C5H6N4O3 (P21/c): theory against experiment

### Volume
| source | value | notes |
|---|---|---|
| r2SCAN+rVV10 | 8.5 Å³/atom | calculated |
| experiment | 8.87 Å³/atom | 120 K, diffraction |